Calculated properties

r2SCAN meta-GGA predicts that the (111) surface of Zr3WN6 (space group Ia-3) has an ionization potential (IP) of 5.34 eV.
r2SCAN+D4 predicts that the (0001) surface of Bi2GeTe4 (space group R-3m) has an ionization potential (IP) of 5.37 eV.
r2SCAN meta-GGA gives the Fe2GeO5(010) surface (space group No. 26) an ionization potential (IP) of 6.67 eV.
r2SCAN meta-GGA gives the F2HgO2Te(100) surface (space group No. 63) an ionization potential (IP) of 7.82 eV.
r2SCAN meta-GGA gives a (100)-oriented surface of silver gallium disulfide (AgGaS2) (space group No. 140) an ionization potential (IP) of 6.00 eV.
r2SCAN+rVV10 gives a (0001)-oriented surface of scandium oxide bromide (ScOBr) (space group No. 166) an ionization potential (IP) of 7.15 eV.
r2SCAN meta-GGA predicts that the BiGaO3(110) surface (space group No. 26) has an ionization potential (IP) of 6.81 eV.
r2SCAN meta-GGA predicts that the Al2IrO6(0001) surface (space group No. 162) has an ionization potential (IP) of 8.24 eV.
r2SCAN meta-GGA predicts that the Gd5O12Ru2(11-2) surface (space group No. 12) has an ionization potential (IP) of 5.09 eV.
r2SCAN meta-GGA gives the (011) surface of ZnGa2S4 (space group Imma) an ionization potential (IP) of 6.20 eV.
r2SCAN meta-GGA gives the AcNiSb(100) surface (space group No. 216) (nonmagnetic calculation) an ionization potential (IP) of 3.31 eV.
r2SCAN+U predicts that the aeschynite-type CrDyO6W(310) surface (remark: 4f levels left out) has an ionization potential (IP) of 5.96 eV.
r2SCAN meta-GGA gives the CaSiSr(011) surface (space group No. 62) an ionization potential (IP) of 2.64 eV.
r2SCAN+rVV10 gives the (001) surface of PoTeSe (space group P21/m) an ionization potential (IP) of 5.16 eV.
r2SCAN meta-GGA gives the AsGaMgPo(11-20) surface (space group No. 160) an ionization potential (IP) of 4.97 eV.
r2SCAN meta-GGA gives the NaNi4O8(001) surface (space group No. 12) an ionization potential (IP) of 3.96 eV.
r2SCAN meta-GGA predicts that the (010) surface of B2S3 (space group Cc) has an ionization potential (IP) of 6.78 eV.
r2SCAN meta-GGA predicts that the (102) surface of ZnMnO2 (space group I-42d) has an ionization potential (IP) of 4.68 eV.
When Ge2SeS (alloy, Pnma) is measured, the ionisation energy is 5.6 eV (XPS). r2SCAN+rVV10 predicts that the (100) surface of Ge2SeS (space group P21/m) has an ionization potential (IP) of 4.96 eV.
As measured, SiO2 (amorphous) has an ionisation energy of 9.4 eV. r2SCAN meta-GGA predicts that the rutile-type silicon(IV) oxide(100) surface has an ionization potential (IP) of 8.92 eV.
r2SCAN meta-GGA gives the CsFeMoO5(100) surface (space group No. 33) an ionization potential (IP) of 5.84 eV.
r2SCAN meta-GGA predicts that the (111) surface of Cs2AgRhCl6 (space group Fm-3m) has an ionization potential (IP) of 5.66 eV.
r2SCAN+rVV10 predicts that the (01-12) surface of Ag2GaIO6 (space group R-3) has an ionization potential (IP) of 5.39 eV.
r2SCAN meta-GGA gives the (010) surface of VO(AsO4) (space group Cc) an ionization potential (IP) of 8.43 eV.
r2SCAN meta-GGA predicts that the (01-12) surface of ScRhW3O12 (space group R-3) has an ionization potential (IP) of 7.21 eV.
r2SCAN meta-GGA predicts that the Ba2CaI12Rb6(11-20) surface (space group No. 148) has an ionization potential (IP) of 5.58 eV.
r2SCAN meta-GGA gives the chalcopyrite copper thiogallate(110) surface (space group No. 122) an ionization potential (IP) of 5.50 eV.
r2SCAN meta-GGA gives the (031) surface of Ba2LaF7 (space group Immm) an ionization potential (IP) of 7.71 eV.
r2SCAN+rVV10 predicts that the CdCsNdTe3(010) surface (space group No. 63) (remark: 4f levels left out) has an ionization potential (IP) of 3.09 eV.
r2SCAN meta-GGA predicts that the COTeTh2(001) surface (space group No. 119) has an ionization potential (IP) of 5.26 eV.
r2SCAN meta-GGA gives the Ca4Fe3Mn2O24Y4Zr3(010) surface (space group No. 9) an ionization potential (IP) of 4.89 eV.
r2SCAN meta-GGA predicts that a (110)-oriented surface of magnesium telluride (MgTe) (space group No. 216) has an ionization potential (IP) of 6.10 eV.